DFT results

HSE06 gives the thallium indium selenide Tl₃In₅Se₈ in #89 a theoretical E_gap of 0.98 eV.
HSE06 gives monazite-type CaSO4 in P21/c a theoretical E_gap of 8.32 eV.
PBEsol predicts that the lanthanum zirconium oxide La₂ZrO₅ in #62 has a theoretical E_gap of 3.69 eV.
r²SCAN predicts that the iridium silicide Ir₂Si in #62 has a theoretical E_gap of 0.00 eV.
HSE06 predicts that CaAs2P in P-1 has a theoretical E_gap of 0.26 eV.
r²SCAN gives the Sr-Au-In compound SrAuIn₄ in #63 a theoretical E_gap of 0.00 eV.
r²SCAN predicts that rosiaite (O₆PbSb₂) has a theoretical E_gap of 2.61 eV. When it is measured, the band gap is 3.54 eV (powder, UV-vis diffuse reflectance).
r²SCAN gives the Ho-Pd-Al compound HoPd₅Al₂ in #139 (remark: 4f levels left out) a theoretical E_gap of 0.00 eV.
r²SCAN predicts that the Li-Co-Ga compound LiCo₃Ga₄ in #229 has a theoretical E_gap of 0.00 eV.
HSE06 gives the magnesium zinc sulfide MgZnS₂ in #33 a theoretical E_gap of 4.03 eV.
HSE06 predicts that the barium bismuth tantalum oxide BaBi₂Ta₂O₉ in #139 has a theoretical E_gap of 3.53 eV.
r²SCAN gives the Nb-W-Ni compound NbWNi₆ in #123 a theoretical E_gap of 0.00 eV.
r²SCAN gives the zirconium tantalum carbide ZrTa₃C₄ in #221 a theoretical E_gap of 0.00 eV.
an optimally tuned hybrid with spin-orbit coupling predicts that ilmenite-type LiNbO₃ has a theoretical E_gap of 6.14 eV. As measured, LiNbO3 (ferroelectric, congruent, R3c) has an optical gap of 3.94 eV (UV-VIS absorption).
HSE06 predicts that SeTeZn₂ in #160 has a theoretical E_gap of 1.55 eV. Experiment gives ZnSe0.5Te0.5 (alloy, F-43m) a band gap of 2.12 eV.
an optimally tuned hybrid predicts that C₂CaF₆O₆S₂ in #148 has a theoretical E_gap of 11.61 eV.